How well do first-principles methods describe BaBe2Si2O7 (Pmn21)?

### Volume
| source | value | notes |
|---|---|---|
| r2SCAN | 11.16 Å³/atom | calculated |
| r²SCAN0 | 10.99 Å³/atom | calculated |
| r²SCAN+rVV10 | 11 Å³/atom | calculated |
| lab | 11.16 Å³/atom | 293 K, diffraction |
| lab | 11.17 Å³/atom | diffraction |